First-principles data

We ran PBE on GeSi₂N₄ (P2₁/m, no. 11) (biaxial ε∥ = -2%, (001) plane) and found that its unit-cell edge length a is 7.637 Å, its lattice parameter b is 2.926 Å, its unit cell dimension c is 7.875 Å, its D_calc is 3.983 g/cc, its mean nearest-neighbour distance is 1.748 Å and its distance from germanium to the closest atom in its first coordination shell is 1.819 Å.
When ordered Ba₂Sb₀.₅As₀.₂₅P₀.₂₅ (Amm2, no. 38) is calculated with MACE-MPA-0 (machine-learned potential), the ΔEf is -0.80 eV per atom.
Experimentally, SrSnO3 (Pnma) at ambient pressure has a volume of 13.07 Å³/atom (diffraction). When orthorhombic SrSnO3 (Pnma) (at 2.5 GPa) is calculated with PBEsol, the volume is 13.1 Å^3/atom.
We ran r2SCAN on V₆CN₅ (P2/m, no. 10) and found that its volume is 8.7 Å^3/atom.
When an ultrathin sheet of MoSe₂ is calculated with LDA (VWN), the calculated min. direct gap is 1.581 eV.
We ran PBEsol on ordered Ta₀.₇₅Nb₀.₂₅Ir (I4/mmm, no. 139) and found that its volume is 15.6 Å^3/atom.
In the lab, CdTe (F-43m) shows a density of 5.854 g/cm³ (single crystal, 293 K) and a = 6.482 Å (zinc blende). We ran PBE on CdTe and found that its D_calc is 5.557 g/cc, its mean nearest-neighbour distance is 2.856 Å, its unit-cell edge length a is 6.595 Å and its mean Cd-site bond distance (CN = 4) is 2.856 Å.
When MnGeO₃ (R3c, no. 161) is calculated with PBEsol (remark: not the ground state), the ΔEf is -1.47 eV per atom.
When Cu₃Co (Cmmm, no. 65) (+3% uniaxial strain parallel to [100]) is calculated with BLYP, the total magnetic moment per atom is 0.33 Bohr magnetons per atom.
When Sn4AsF4Cl (Cm) is calculated with LDA, the conduction-band effective mass is 0.61 m0.
When ordered Ga₀.₅Al₀.₅As (P3m1, no. 156) is calculated with PBEsol, the conduction-band effective mass is 0.09 m0.
When Pb2Hg2S3Se (P3m1) (on the lattice of Pb2Cd2S3Se) is calculated with rev-vdW-DF2, the calculated Eg is 0.33 eV.
In experiments on FeBr2 (P-3m1), the saturation moment per atom is 1.416 μB (in a saturating field, 4.2 K, magnetization above the metamagnetic transition at 3.15 T). We ran LDA on FeBr2 (P42/mnm) (remark: not the ground state) and found that its total magnetic moment per atom is 1.33 Bohr magnetons per atom.
We ran LDA on SrEuO₂ (P2/m, no. 10) and found that its total magnetic moment per atom is 1.73 Bohr magnetons per atom.
We ran r2SCAN on PbCdZnO₃ (P4mm, no. 99) (remark: doubtful: it includes the strain energy of another functional's geometry) and found that its ΔEf is -1.10 eV per atom.
When ordered Mg₀.₅Cd₀.₂₅Hg₀.₂₅Te (Cm, no. 8) (biaxial ε∥ = +2%, (010) plane) is calculated with PET-OMat-S (machine-learned potential), the volume is 36.3 Å^3/atom.
We ran PET-OMat-S (machine-learned potential) on Sc₇YN₈ (P2/m, no. 10) (biaxial ε∥ = -1.5%, (001) plane) and found that its volume is 11.7 Å^3/atom.
We ran PBE on CrZrHfN₃ (I4mm, no. 107) and found that its total magnetic moment per atom is 0.43 Bohr magnetons per atom.
When Sn₂CSi (P3m1, no. 156) is calculated with PBEsol, the DOS within ~0.2 eV of EF is 0.181 states/eV per atom and the Fermi velocity averaged over the Fermi surface is 3.888 10⁵ m/s.
When cotunnite (PbCl₂) (biaxial ε∥ = +3.6%, (010) plane) is calculated with PBE, the strain energy is 3.122 meV/atom and the average in-plane stress (σxx + σyy)/2 (tensile > 0) is 0.548 GPa.
When TiSnO₂S₂ (Cmmm, no. 65) is calculated with MACE-MPA-0 (machine-learned potential), the min. optical phonon freq. at Γ (imag. as negative) is -255.3 cm⁻¹.
When CdZnSeTe (R3m) is calculated with PET-OMat-S (machine-learned potential), the volume is 29.7 Å^3/atom.
We ran CHGNet 0.3.0 (machine-learned potential) on IrSi (P2₁3, no. 198) (remark: without LO-TO splitting) and found that its top zone-centre optical mode is 215 cm⁻¹.
When ordered Ge₁.₅Si₁.₅N₄ (P-6, no. 174) is calculated with PBE, the conduction-band effective mass is 0.36 m0.
We ran PBEsol on Ga₃ScO₆ (R3, no. 146) and found that its volume is 10.2 Å^3/atom.
When Cr2CuO4 (spinel) is measured, the saturation moment per atom is 0.0729 μB. We ran LDA on cubic Cr₂CuO₄ and found that its total magnetic moment per atom is 0.71 Bohr magnetons per atom.
We ran MS2 on YLaH₆O₆ (P-6, no. 174) (biaxial ε∥ = +2.4%, (0001) plane) and found that its harmonic average of the effective mass of holes over crystal directions is 1.086 m0, its strain energy is 2.639 meV/atom and its average in-plane stress (σxx + σyy)/2 (tensile > 0) is 2.368 GPa.
When WSnO₅ (Pm, no. 6) (at 10 GPa) is calculated with PBE, the volume is 12.7 Å^3/atom.
We ran r²SCAN+rVV10 on Cu3GeO4 (Cm) and found that its DOS within ~0.2 eV of EF is 0.478 states/eV per atom.
When W₂Sr₃O₉ (R-3c, no. 167) is calculated with LDA, the harmonic average of the effective mass of holes over crystal directions is 2.323 m0.
When ordered Sn₁.₂₅Ge₀.₇₅Pb (P3m1, no. 156) is calculated with MACE-MPA-0 (machine-learned potential), the shear modulus (VRH average) is 9.36 GPa, the aggregate Young's modulus Y (VRH) is 25.67 GPa, the C11 is 45.60 GPa, the C12 is 27.31 GPa, the C13 is 26.30 GPa and the C33 is 49.03 GPa.
When ordered Ba₀.₅Sr₀.₅TiO₃ (Fm-3m, no. 225) (uniaxial ε_[111] = +3%, ε⊥ = 0) is calculated with PBEsol, the strain energy is 11.12 meV/atom and the uniaxial stress (+ tensile, − compressive) is 9.509 GPa.